Computed values

Task: estimate the r²SCAN+rVV10 result for the (210) surface of Mg4ZnSe5 in I-4.
Answer: ionization energy 6.37 eV

Q: What does r²SCAN, at 300 K with vibrations give for G-phase Sc₆Ni₁₆Ge₇?
A: The vibrationally corrected r²SCAN volume at room temperature is 13.45 A^3/atom.

Task: estimate the HISS result for MgTe in F-43m.
Answer: theoretical Eg (HISS) 3.72 eV and theoretical Eg^dir − Eg (HISS) 0.00 eV
In experiments on it, the band gap is 3.67 eV (2 K).

Task: estimate the MPB, on r²SCAN with the gap of HSE06 result for Cu₂MgSiTe₄ in I4̄2m (gap: HSE06).
Answer: minimum wavelength for anomalous GVD in a waveguide 972 nm

Q: What does r²SCAN give for Mg₂PdSn in F4̄3m?
A: The volumetric mass density is 6.11 g cm⁻³, the cohesive energy (E_coh) is 3.00 eV atom⁻¹ and the density of states at the Fermi level is 0.283 per eV per atom.

Q: What does HSE give for Bi₃SbTe₆ in R3m?
A: The theoretical smallest direct gap is 0.74 eV.

Q: What does perturbation theory (r²SCAN) give for HfSnO₄ in Cmmm?
A: The high-frequency dielectric constant used as input to AMSET is 4.2.

Q: What does r²SCAN+rVV10 give for CdSn₂As₂(011̄2) in R3̄m?
A: The work function Φ is 4.26 eV.

Task: estimate the r²SCAN0 result for CsPrP₄O₁₂ in P2₁/c (remark: 4f levels left out).
Answer: theoretical band-gap energy 8.75 eV

Task: estimate the r²SCAN result for TiCo₆Ge₆ in P6/mmm.
Answer: heat of formation -0.14 eV atom⁻¹

Q: What does r²SCAN give for ZnAl₂ in P3̄m1?
A: The phonon contribution to the resistivity at room temperature along the best-conducting axis is 3.43 uOhm cm.

Task: estimate the Boltzmann equation in r²SCAN result for chalcopyrite CuBS₂.
Answer: r2SCAN BTE coherent share of κ_lat at room temperature 1.93 %, anisotropy factor κ_lat(max)/κ_lat(min) at room temperature from the BTE with the r2SCAN meta-GGA 1.17, smallest eigenvalue of the κL tensor at room temperature (r2SCAN-BTE) 11.00 W/(m K), r2SCAN Boltzmann-equation mean phonon linewidth relative to frequency at room temperature 1.60 % and BTE-calculated mean phonon thermal conductivity κph at room temperature using the r²SCAN functional 11.61 W/(m K)

Q: What does derived from AMSET without the carriers' screening of phonons (r²SCAN's bands fitted to HSE06's, with spin-orbit coupling), and from the phonons' Boltzmann equation (r²SCAN+rVV10) give for Ba2ZnS3 in Pnma?
A: The maximum n-type thermoelectric figure of merit at 600 K (κL scaled from 300 K) is 0.133.

Task: estimate the phonons alone in r²SCAN, at 300 K result for ZrTa₂C₃ in Immm.
Answer: r2SCAN electron mean free path at room temperature 5.0 nm

Task: estimate the HSEsol result for TlBrCl in Fmm2.
Answer: volume per atom 35.4 A^3/atom

Q: What does r²SCAN+rVV10 give for wurtz-kesterite Ag₂ZnSiS₄(032) (remark: perhaps lowered by a distortion)?
A: The surface formation energy is 0.50 J/m^2.

Task: estimate the r²SCAN result for Hf₃OsCu₂(101̄1) in P3̄m1.
Answer: work function Φ 3.51 eV

Q: What does r²SCAN+rVV10, at 300 K with vibrations give for LiSn₄Se₈ in F4̄3m?
A: The vibrationally corrected r²SCAN volume at room temperature is 26.04 A^3/atom.

Task: estimate the r²SCAN0 result for cristobalite-type BPO4 in I-4.
Answer: theoretical band-gap energy 10.82 eV

Q: What does r²SCAN+rVV10 give for ZnSnSbAs in Cc?
A: The largest eigenvalue of κ_lat (r2SCAN, phonon BTE, T = 300 K) is 12.72 W/(m K) and the relative increase in κph at room temperature with all elements monoisotopic (r²SCAN including dispersion forces) is 1.77 %.

Task: estimate the r²SCAN result for Sc₃Co₂ZnIn₃ in P6̄.
Answer: volume per atom 18.2 A^3/atom

Task: estimate the G₀W₀@r²SCAN result for LiAu₂Ga₂ in Pmmn.
Answer: G0W0 electron lifetime at 2 eV 12.3 fs, hot-electron inelastic mean free path at 2 eV calculated with G0W0 10.4 nm, hot-electron inelastic mean free path at 5 eV calculated with G0W0 2.3 nm, quasihole lifetime at 2 eV from one-shot GW 8.6 fs and inelastic mean free path (IMFP) of 2 eV holes from G₀W₀ 6.7 nm

Task: estimate the r²SCAN result for TaMo₄ in I4/mmm.
Answer: net magnetization 0.00 μB/atom

Q: What does r²SCAN give for BaMgCoN2 in C2/m?
A: The volumetric mass density is 4.73 g cm⁻³, the energy relative to the most stable decomposition products is 165 meV/atom and the cohesive energy (E_coh) is 4.11 eV atom⁻¹.

Task: estimate the r²SCAN result for La₃ScO₆(0001) in R3̄ (remark: perhaps lowered by a distortion).
Answer: surface formation energy 1.03 J/m^2

Task: estimate the r²SCAN result for the (110) surface of chalcopyrite CuInS2 in I-42d.
Answer: ionization energy 5.19 eV
As measured, CuInS2 (I-42d) has an ionisation energy of 5.05 eV.

Q: What does Boltzmann equation in the hybrid HSE06 give for ZrGe₂O₆ in P3̄1m (temperature: 300)?
A: The average lattice thermal conductivity at room temperature from the Boltzmann transport equation (HSE06) is 16.95 W/(m K), the lattice contribution to the thermal conductivity at room temperature, minimized over direction (Boltzmann equation, HSE06 hybrid functional) is 15.54 W/(m K), the ratio of κL along the most conductive direction to that along the least conductive at room temperature (Boltzmann transport, HSE06) is 1.14, the mean relative phonon linewidth at room temperature (BTE, HSE06) is 1.21 % and the wave-like tunneling fraction of κL at room temperature from the Boltzmann transport equation with HSE06 is 2.53 %.

Task: estimate the r²SCAN+rVV10 result for Zn₄Se₃S in P4̄3m.
Answer: volume per atom 21.6 A^3/atom

Task: estimate the r²SCAN result for LiHfPd in P4/nmm.
Answer: heat of formation -0.49 eV atom⁻¹

Q: What does evGW0 from r²SCAN give for chalcopyrite CdSnP₂ in I4̄2d?
A: The minimum vertical QP gap in eigenvalue-only self-consistent GW with fixed W (evGW0) is 1.22 eV.
As measured, CdSnP2 (I-42d) has a band gap of 1.17 eV (chalcopyrite).

Task: estimate the r²SCAN result for Nb₃GaC₂ in P6₃/mmc.
Answer: volume per atom 13.3 A^3/atom

Q: What does r²SCAN give for MgHg₂Te₃ in Cc?
A: The κ_lat along the highest-conductivity axis (T = 300 K, r²SCAN) is 0.625 W/(m K).